First-principles data

We ran GGA-PBEsol on Ni3RhSi8 in Pm-3m and found that its electronic density of states near the Fermi level (within about 0.4 eV) is 0.197 states/eV per atom, its Voigt–Reuss–Hill shear modulus is 63.89 GPa, its VRH-averaged elastic modulus E is 170.3 GPa, its Γ-point frequency of the computational cell's topmost phonon branch is 442.5 1/cm, its Poisson's ratio (Voigt–Reuss–Hill average) is 0.333 and its longitudinal wave velocity of the polycrystalline aggregate is 7.008 km/s. We ran BLYP on MgMoRh2 in P4/mmm and found that its electronic density of states near the Fermi level (within about 0.2 eV) is 0.728 states/eV per atom. When FrRb2Ag3Bi2 in R-3m is calculated with r²SCAN, the calculated density is 6.447 g cm⁻³, the mean nearest-neighbor separation is 3.219 Å, the lattice parameter a is 6.553 Å, the lattice constant c is 23.59 Å and the average Bi-site bond length (3 nearest neighbors) is 2.793 Å. We ran OFR2 on VPt in Pm-3m (remark: doubtful) and found that its Fermi-surface average of vF is 3.092 10⁵ m/s and its spin polarization around the Fermi energy is 53.63 %. When laughing gas in Pnma (at p = 4 GPa) is calculated with HSE06+D3, the longest O–neighbour distance in the first coordination sphere is 1.185 Å and the volume change is -22.98 %. When BaNbAuAs2 in I-4m2 is calculated with GGA-PBEsol, the minimum optical phonon frequency ω_min at the Γ point (imaginary modes negative) is 59.16 1/cm. Measurements on CaGa4O7 (C2/c) find a volume of 13.36 Å³/atom (diffraction). We ran r²SCAN on CaGa4O7 in C2/c and found that its V/N is 13.5 Å³ per atom. When CoPdAg2In in P3m1 is calculated with mBEEF, the electronic density of states near the Fermi level (within about 0.2 eV) is 0.474 states/eV per atom, the spin polarization around the Fermi energy is -20.60 % and the maximum spin magnetic moment on a single atom is 2.042 μB.